Compound & Symmetry & experiment & Theory & Remark & Atomic volume [A^3/atom] \\
\hline
fcc titanium & - & Ti (P63/mmc): volume 17.64 Å³/atom (diffraction) & PET-OMat-S (machine-learned potential) & - & 17.2 \\
cuprous iodide & P3m1 & CuI (F-43m): volume 27.74 Å³/atom (diffraction) & PBE+D3(BJ) & - & 25.5 \\
Li$_3$TlTe$_2$Se & P4/mmm & - & revPBE & - & 30.6 \\
wolframite-type scandium orthotantalate & - & - & GGA-PBEsol & - & 11.6 \\
CoNiCu$_2$Al$_6$ intermetallic & P3m1 & - & PET-OMat-S (machine-learned potential) & - & 14.2 \\
KSr$_2$AsI$_2$ & P$\bar{6}$m2 & - & GGA-PBEsol & - & 37.0 \\
CoAuSi2 & Pmn21 & - & SevenNet-0 (machine-learned potential) & doubtful: it relaxed to a cell whose proportions differ from the given one's by over 8% & 14.2 \\
MoSSe & P6$_3$mc & - & PBE+D3(BJ) & - & 18.4 \\
SnPbSi$_3$CGe$_4$ & Cm & - & PET-MAD-S 1.6 (machine-learned potential) & - & 21.6 \\
InGaAl6As8 & Imm2 & - & r²SCAN & - & 23.5 \\
GaAl$_2$AsP$_2$ & Imm2 & - & GGA-PBE & - & 21.7 \\
LiAg$_2$Zn intermetallic & Fm$\bar{3}$m & - & SevenNet-0 (machine-learned potential) & - & 16.0 \\
BST 50/50 & R3m & - & GGA-PBE & - & 12.8 \\
K$_2$La$_2$Zr$_3$SnO$_{12}$ & I4mm & - & GGA-PBE & - & 14.2 \\
hexagonal-diamond germanium & - & Ge (Fd-3m): volume 22.64 Å³/atom (298 K, diffraction) & PET-OMAD-S (machine-learned potential) & - & 22.8 \\
SnPb$_2$CGe$_2$ & C2 & - & GGA-PBEsol & - & 25.7 \\
SrAs$_2$O$_6$ & P$\bar{3}$1m & - & MACE-MPA-0 (machine-learned potential) & - & 13.0 \\
Ni$_2$AsSb & P$\bar{6}$m2 & - & GGA-PBEsol & - & 15.4 \\
TiO2 & P42/nmc & TiO2 (P42/mnm): volume 10.41 Å³/atom (diffraction) & GGA-PBEsol & - & 9.6 \\
Ti3MoCo8 & P-4m2 & - & GGA-PBEsol & - & 11.8 \\
InAlPAs & Pmn2$_1$ & - & RPBE & - & 25.4 \\
chalcopyrite cadmium silicon diarsenide & I$\bar{4}$2d & - & GGA-PBE & - & 25.0 \\
Li$_6$Cl$_4$IBr & Cmmm & - & r2SCAN+D3(BJ) & - & 18.9 \\
Ga$_3$AsSb$_2$ & P3m1 & - & CHGNet 0.3.0 (machine-learned potential) & - & 27.7 \\
GaBAl$_6$P$_8$ & P1 & - & r²SCAN & - & 19.2 \\
La3Ce & Pm-3m & - & GGA-PBEsol & - & 30.9 \\
Sn2CGe & P3m1 & - & SevenNet-l3i5 (machine-learned potential) & - & 22.8 \\
Fe$_2$Co$_3$PtNi$_2$ intermetallic & R3m & - & GGA-PBE & - & 11.9 \\
TiWN2 & P-6m2 & - & GGA-PBEsol & - & 9.8 \\
Sn$_2$Sb$_4$S$_3$Te$_5$ & Pm & - & rev-vdW-DF2 & - & 29.8 \\
rubidium cadmium tribromide & Pm$\bar{3}$m & - & MACE-MPA-0 (machine-learned potential) & - & 35.2 \\
Tl$_2$VCS & P$\bar{6}$m2 & - & r²SCAN & - & 20.4 \\